* InSe (indium(II) selenide) (space group R3m), freestanding sheet, 3L: LDA ionization potential (IP) 5.6 eV
* In4AlAs5 (space group R3m), (11-20) surface, 4.3 Å film: GGA-PBE mean nearest-neighbor separation 2.566 angstrom, extent of the slab's atomic coordinates along the surface normal 2.811 angstrom, minimum nearest-neighbour distance 2.424 angstrom
* Nb3Co5Ni3 (space group Cm): MACE-MPA-0 (machine-learned potential) formation enthalpy -0.1 eV atom⁻¹
* GaN (gallium mononitride) (space group P63mc), neutral nitrogen interstitial (N(i)), 36-atom simulation cell, +3.6% equibiaxial strain parallel to (0001): GGA-PBE largest displacement of a host atom 0.580 angstrom
* alpha-cristobalite GeO2 (space group P41212), (001) surface, 11.0 Å film: GGA-PBE electron affinity χ 6.2 eV
* ordered Hf0.5Zr0.5 (space group P-6m2): MACE-MPA-0 (machine-learned potential) formation enthalpy 0.0 eV atom⁻¹
* ordered Ba0.5Ca0.5Al2 (space group Pmmm), neutral aluminum interstitial (Al(i)), 24-atom supercell: GGA-PBE largest displacement of a host atom 0.906 angstrom
* Ta (space group Im-3m), (110) surface, 9.3 Å film: GGA-PBEsol surface energy per unit area 2.6 J/m² [lab value: Ta (Im-3m): mean surface energy 2.5 J/m² (solid-vapor, at the melting point)]
* rock-salt ScSb (space group Fm-3m): PET-MAD-S 1.6 (machine-learned potential) formation enthalpy -1.1 eV atom⁻¹ [lab value: formation enthalpy -224 kJ/mol (298 K, direct synthesis calorimetry)]
* Cd-Cu compound CdCu2 (space group I41/amd): GGA-PBEsol mean atomic volume 14 Å^3/atom
* gallium indium oxide GaInO3 (space group R3c), indium-site lead (PbIn), 12.5% Pb doping: GGA-PBE (remark: doubtful) total magnetization of the cell 0.926 μ_B
* cesium titanium bromide CsTiBr3 (space group P63/mmc): PET-OMat-S (machine-learned potential) formation enthalpy -1.5 eV atom⁻¹